DFT results

At the optB88-vdW level, TaNi4Ga (space group F-43m) shows a density of states within about 0.2 eV of the Fermi level of 0.943 states/eV per atom.
At the r²SCAN level, Mg2Cd3Se3Te2 (space group R3m) (-3.6% uniaxial strain along [0001], other dimensions held) (remark: without LO-TO splitting) shows a highest zone-center phonon frequency of 327 cm⁻¹.
At the PBEsol level, strontium zincate (space group R3̄m, rhombohedral) (at p = 12 GPa) shows a volume of 15.9 Å³ per atom. In experiments on SrZnO2 (Pnma) at ambient pressure, the volume is 13.90 Å³/atom (diffraction).
At the PET-OMat-S (machine-learned potential) level, TaPtTl (space group F4̄3m, cubic) shows a shear modulus (Hill average) of 53.26 GPa, a Young's modulus (Hill average) of 142.4 GPa, an elastic constant C11 of 204.4 GPa, an elastic constant C12 of 116.5 GPa, an elastic constant C44 of 60.59 GPa and a Poisson's ratio (Hill average) of 0.337.
According to r²SCAN, CrNi₂ (space group Immm, orthorhombic) (in the MoNi₂ lattice) has a mean distance to the nearest neighbour of 2.537 Å and a mean distance from the Cr site to its 12 nearest neighbours of 2.569 Å.
At the PBEsol level, CuSnBi (space group P63mc) shows a bulk modulus of 58 GPa.
At the r²SCAN level, K₃Cu₃P₂ (space group R3̄m, rhombohedral) (at p = 1 GPa) shows a volume of 22.4 Å³ per atom. Measurements on K3Cu3P2 (R-3m) at ambient pressure find a volume of 23.53 Å³/atom (diffraction).
At the HSE06 level, VCu (space group Cmmm, orthorhombic) (remark: doubtful: it includes the strain energy of another functional's geometry) shows a formation energy of 0.27 eV per atom.